O₈Si₃Sn (space group C2/m, No. 12), neutral O vacancy (next to 2 Si and 1 Sn), 48-atom supercell by DFT-PBEsol => calculated widest DOS gap near the Fermi level E_F 3.236 eV, calculated energy of the lowest unoccupied state relative to the highest occupied state 3.236 eV
Al₂PSb (space group P-4m2, No. 115), neutral P vacancy, 32-atom supercell by LAK (remark: doubtful: the moment doesn't fit the electron count, so bands are partly filled on this k-mesh) => total magnetization of the cell 0.660 Bohr magnetons, max. atomic spin moment m_s 0.028 Bohr magnetons
Ag₂Sn₂Sr (space group I4/mmm, No. 139) by DFT-PBE => volume per atom 26.4 Å³/atom [experiment: volume = 25.58 Å³/atom (diffraction)]
Hf₂Nb₃ (space group Fmmm, No. 69) by DFT-PBE => formation energy 0.10 eV atom⁻¹
MoSeTe (space group R3m, No. 160), free-standing 2D crystal, 5 layers thick by PBE+D3(BJ) => energy of cleavage 0.69 J/m2
Al₃GaN₄ (space group Pm-3m, No. 221), neutral Al vacancy, 32-atom supercell by DFT (LDA) (remark: doubtful: the moment doesn't fit the electron count, so bands are partly filled on this k-mesh) => total magnetization of the cell 0.588 Bohr magnetons, max. atomic spin moment m_s 0.040 Bohr magnetons
B20 RhGe (space group P213) by DFT-PBEsol => formation energy -0.56 eV atom⁻¹ [experiment: RhGe (Pnma): formation enthalpy = -110 kJ/mol (by direct synthesis calorimetry)]
Al₂Ba₃Si₂ (space group Immm, No. 71), (010) surface plane, 5.0 Å thick film by MACE-MPA-0 (machine-learned potential) => specific surface energy 0.49 J/m2
MoS₄W (space group Pmma, No. 51) by r2SCAN+D3(BJ) => a-axis lattice constant 12.36 Å, b-axis length 3.170 Å, lattice constant c 5.492 Å
Al₂CuTi (space group Imm2, No. 44), (100) surface plane, 8.2 Å thick film by DFT-PBE => work function φ 3.75 eV
OSSn (space group P2₁3, No. 198), neutral Cu interstitial defect, 24-atom cell, chemical potentials of the pure elements by vdW-DF2 (remark: doubtful: it includes the strain energy of another functional's geometry) => E_form 3.03 eV
CdS₂Zn (space group P3m1, No. 156), (11-20) surface plane, 5.9 Å thick film by PBEsol+D3(BJ) => electron affinity χ 3.64 eV
AsGaInP (space group R3m, No. 160), (11-20) surface plane, 8.3 Å thick film by revPBE => calculated band gap 1.28 eV
HP3-S₂Si, (110) surface plane, 5.7 Å thick film by DFT-PBEsol => electron affinity χ 4.20 eV
C₂TaTi (space group R-3m, No. 166), (11-20) surface plane, 4.6 Å thick film by DFT-PBEsol => average DOS within approximately ±0.2 eV of the Fermi level 0.553 states/eV per atom
C₃Hf₂Zr (space group P-3m1, No. 164), (10-10) surface plane, 11.3 Å thick film by DFT-PBEsol => average DOS within approximately ±0.2 eV of the Fermi level 0.485 states/eV per atom
O₂Si (space group C222₁, No. 20) by revPBE+D3(BJ) => calculated widest DOS gap near the Fermi level E_F 6.602 eV, calculated energy of the lowest unoccupied state relative to the highest occupied state 6.602 eV [experiment: O2Si (α-quartz, P3121): band gap = 8.9 eV]
BaSSb₂Ti₂ (space group P4/mmm, No. 123), neutral Ti vacancy, 24-atom cell, chemical potentials of the pure elements by DFT-PBEsol => E_form 0.63 eV
CMoSi (space group I4mm, No. 107) by DFT-r2SCAN => a-axis lattice constant 2.955 Å, lattice constant c 8.622 Å
TlGaSeTe (space group P-3m1), sheet, 2 layers by PBE+D3 => work function φ 4.59 eV
CdMnBr3Cl, sheet by PET-OMat-S (machine-learned potential) => alloy formation energy referenced to the corresponding CdMnCl₄ and CdMnBr₄ sheets 0.709 meV atom⁻¹
Al3PN2 (space group Cmc21) by DFT-PBE => wavenumber of the lowest-lying optical phonon at the Brillouin zone centre (negative if imaginary) 168.7 cm⁻¹, average high-frequency dielectric constant 6.717
N₂TaV (space group P-6, No. 174) by DFT-PBEsol => a-axis lattice constant 5.040 Å, lattice constant c 5.634 Å, calculated density 10.45 g/cm³, average nearest-neighbour interatomic distance 1.975 Å, mean nearest-neighbour (NN) distance of tantalum for a coordination number of 6 2.127 Å
B20 AlPt (space group P2₁3, No. 198), (001) surface plane, 9.8 Å thick film by DFT (LDA) => average DOS within approximately ±0.2 eV of the Fermi level 0.337 states/eV per atom